Calculated properties

Crystal	Symmetry	Case	Method	Computed maximum bandgap in the neighbourhood of the Fermi energy [eV]	Computed energy separation between the highest filled and lowest empty states [eV]	measured
Sn5S8Se2	P-3m1, No. 164	tin-site germanium (site 1 of 3), 1 in 15	HSE06+D3(BJ)	1.344	1.344	undoped SnS1.6Se0.4 (alloy, P-3m1): band gap 1.9 eV (300 K, piezoreflectance)